When unstrained BeSe (sphalerite, F-43m) is measured, the density is 4.315 g/cm³. When B3 beryllium selenide (-2% uniaxial strain along [110]) is calculated with PBEsol, the crystal density is 4.369 g cm⁻³, the average nearest-neighbor distance is 2.207 Å, the minimum distance from Be to its nearest neighbors is 2.207 Å, the maximum first-shell Be–neighbour separation r_max is 2.222 Å and the strain averaged over the two transverse directions is 0.419 %.

As measured, CaF2 (Fm-3m) has a smallest direct gap of 12.1 eV (far-UV reflectance). When α-calcium difluoride is calculated with revTPSS, the computed direct gap Eg,dir is 7.787 eV.

We ran PBE on trigonal Sc2YN3 (P-3m1) and found that its cell volume per atom is 13 A^3/atom.

When monoclinic Co4IrSi10 (C2/m) is calculated with r²SCAN, the cell volume per atom is 13 A^3/atom.

We ran SevenNet-0 (machine-learned potential) on V2GeSn (R3m) and found that its cell volume per atom is 19 A^3/atom.

When tetragonal La2NiSiO6 (P4/mmm) is calculated with SevenNet-0 (machine-learned potential) (remark: without LO-TO splitting), the top zone-centre optical mode is 828 cm⁻¹.

In the lab, MoSSe (Janus 1H monolayer, P3m1) shows an optical gap of 1.75 eV (monolayer, 77 K, photoluminescence). When hexagonal MoSSe (P-6m2) is calculated with GW (G₀W₀@PBE), the computed VBM–CBM gap is 1.1 eV.

We ran HSE06@PBE on InGaSe2 (P63mc) (-1.5% biaxial strain in the (0001) plane, other dimensions held) and found that its computed direct gap Eg,dir is 1.377 eV.

When tetragonal BaCaNb2O6 (P4/mmm) is calculated with PBEsol, the crystal density is 5.842 g cm⁻³, the average nearest-neighbor distance is 2.165 Å, the unit-cell edge length a is 4.031 Å, the c is 8.032 Å and the average distance from the Nb site to its 6 nearest neighbors is 2.013 Å.

When RhCo (P-6m2) (+2.4% biaxial strain in the (10-10) plane, other dimensions held) is calculated with vdW-DF, the net spin moment is 1.3 μB per atom.

We ran PBE on wurtzite SiGe (at 4 GPa) (remark: doubtful: it includes the strain energy of another functional's geometry) and found that its relative enthalpy ΔH (vs. zincblende) is 12.24 meV per atom.

Experimentally, unstrained BaAgAs (P63/mmc) has a volume of 27.32 Å³/atom (diffraction). When hexagonal BaAgAs (P63/mmc) (-1.5% biaxial strain in the (10-10) plane) is calculated with MACE-MPA-0 (machine-learned potential), the cell volume per atom is 28 A^3/atom.